DFT results

We ran SevenNet-0+D3(BJ) (machine-learned potential) on tetragonal LaSb2O4Br (P4/mmm) and found that its volume is 17 Å³ per atom.

When orthorhombic MoTi4Si3 (Cmmm) is calculated with HSE06, the density of states within about 0.4 eV of the Fermi level is 0.554 states/eV per atom.

We ran PBEsol on tetragonal LaNaCs2Br2Cl4 (I4/mmm) and found that its energy of formation is -2.1 eV per atom.

We ran SOGGA on orthorhombic MoTi3 (Imma) (remark: doubtful: it includes the strain energy of another functional's geometry) and found that its energy of formation is 0.0 eV per atom.

When the cubic MoV2Ti(110) surface (F-43m) (4.3 Å thick layer) is calculated with HSEsol+SOC (remark: doubtful: it includes the strain energy of another functional's geometry), the surface energy is 2.6 J/m².

When monoclinic HgK2Cl4 (C2/m) is calculated with HSE06, the energy of formation is -1.5 eV per atom.

When Zn substituting for Ag (next to 12 Ag) in PtAg4 (R-3m) (1 in 28) is calculated with LDA (remark: doubtful: it includes the strain energy of another functional's geometry), the substitution energy is -0.3 eV.

When a neutral Ge vacancy in SnHfGe2O7 (C2) (33-atom cell) is calculated with vdW-DF3-opt2, the calculated widest gap near the Fermi level is 1.839 eV and the calculated gap between filled and empty levels is 1.839 eV.

We ran r2SCAN on the neutral As vacancy in rhombohedral ScYAsSe (R3m) (relative to the pure elements, supercell of 28 atoms) and found that its defect formation energy is 4.1 eV.

When monoclinic HgMg2O3 (C2/m) is calculated with rev-vdW-DF2, the energy of formation is -1.9 eV per atom.

We ran HISS on the hexagonal HCoOCl(11-20) surface (P63mc) (4.9 Å thick layer) (remark: doubtful: it includes the strain energy of another functional's geometry) and found that its surface energy is 0.4 J/m².

When the neutral Mg vacancy (site 5 of 5) in tetragonal BiInMg14 (P4/mmm) (relative to the pure elements, supercell of 32 atoms) is calculated with PBEsol, the defect formation energy is 0.7 eV.

When triclinic ordered Cd0.8Zn0.2Se0.8S0.2 (P1) is calculated with r2SCAN, the hole mass (harmonic mean over directions) is 0.263 m_e and the energy of mixing from Cd4ZnS5 and Cd4ZnSe5 in the I-4 structure is 2.015 meV/atom.

We ran HSE06 on Al substituting for Si in SiGe (Pmmn) (1 in 16) and found that its calculated widest gap near the Fermi level is 0.599 eV and its calculated gap between filled and empty levels is 0.000 eV. Measurements on Si0.5Ge0.5 (alloy, amorphous) find an optical gap of 1.43 eV (film, hydrogenated a-Si,Ge:H, about 50 at.% Ge, magnetron sputtered, Tauc plot).

When monoclinic ordered Cd0.6Zn0.1Hg0.3Se0.2Te0.8 (Pm) is calculated with PET-MAD-S 1.6 (machine-learned potential), the shear modulus (Hill average) is 13.59 GPa, the Young's modulus (Hill average) is 36.67 GPa, the highest zone-centre vibration of the computed cell is 182.0 cm⁻¹, the energy of mixing from Cd3Hg2SeTe4 and Cd3Zn2SeTe4 in the R3m structure is 0.059 meV/atom, the Poisson's ratio (Hill average) is 0.349 and the longitudinal speed of sound in a polycrystal is 3.055 km/s.

We ran HISS on orthorhombic PtRuMoW (Pmmm) and found that its density of states within about 0.4 eV of the Fermi level is 0.395 states/eV per atom.

When the (010) surface of SrPd2Sb (Pnma) (10.6 Å film) is calculated with PBEsol, the surface energy is 1.1 J/m².

When the tetragonal HgCuAgSiS4(100) surface (I-4) (8.3 Å thick layer) is calculated with r2SCAN+D3(BJ)-ATM (remark: doubtful: the gap is so narrow that the bands may be crossed or inverted), the calculated smallest direct gap is 0.255 eV.

We ran MACE-MPA-0 (machine-learned potential) on the neutral Rh vacancy in cubic Al2CoRh (Fm-3m) (relative to the pure elements, supercell of 32 atoms) and found that its defect formation energy is 2.2 eV.

When triclinic NiPt2Ir3 (P-1) is calculated with vdW-DF2, the density of states within about 0.4 eV of the Fermi level is 1.356 states/eV per atom.

When the (110) surface of InGaAsSb (P4mm) (8.1 Å film) is calculated with r2SCAN+SOC, the work function is 4.2 eV.

We ran LDA on the monoclinic ordered In0.2Al0.8P0.4As0.6(010) surface (Cm) (6.0 Å thick layer) and found that its electron affinity is 5.1 eV.

When CrB-type manganese monoboride is calculated with r2SCAN, the volume is 8 Å³ per atom. Experiment gives MnB (Pnma) a volume of 8.58 Å³/atom (diffraction).

When HfMoSb (I4/mmm) is calculated with TPSS, the energy of formation is -0.3 eV per atom.

We ran LDA on the cubic Co2NbMg(110) surface (Fm-3m) (6.3 Å thick layer) and found that its calculated band gap is 0.0 eV.

When the hexagonal Ti5Zr(10-10) surface (P-62m) (8.9 Å thick layer) is calculated with BEEF-vdW, the density of states within about 0.2 eV of the Fermi level is 1.530 states/eV per atom.

When Ge substituting for As in tetragonal CuPd7As2 (I4/mmm) (site fraction 1/6) is calculated with r2SCAN, the lattice constant a is 3.984 Å, the lattice constant c is 19.73 Å, the mean distance from the doped site to its 8 nearest neighbours is 2.504 Å and the change in volume per atom is -0.221 %.

We ran r2SCAN on tetragonal Zn4SrSi3 (P4/mmm) and found that its lattice constant a is 4.330 Å and its lattice constant c is 7.710 Å.

When Li substituting for Ni in tetragonal Ni2HfSi2 (I4/mmm) (site fraction 1/10) is calculated with r2SCAN, the substitution energy is 0.9 eV.

When tetragonal AuLaBa2 (P4mm) is calculated with r2SCAN, the lattice constant a is 3.980 Å and the lattice constant c is 10.82 Å.

We ran r2SCAN+rVV10 on AlTi2C MAX phase (P63/mmc) and found that its density of states within about 0.4 eV of the Fermi level is 0.359 states/eV per atom.

When the (11-20) surface of YInSnBr6 (P312) (11.1 Å film) is calculated with HSE06, the calculated smallest direct gap is 3.511 eV.